First-principles data

Calculations on Nb4VMn5 (P4/mmm) with r²SCAN yield a V/N of 14 A^3/atom.

With r²SCAN, we obtain for TbTl3 (Pm-3m) (remark: not the ground state) a V/N of 27 A^3/atom. In the lab, it shows a volume of 25.66 Å³/atom (diffraction).

With HSE06, we obtain for CuZn2P2O8 (P-1) a V/N of 11 A^3/atom.

Calculations on barium chromate (I41/amd) with r²SCAN yield a V/N of 18 A^3/atom. Experimentally, BaCrO4 (Pnma) has a volume of 15.38 Å³/atom (diffraction).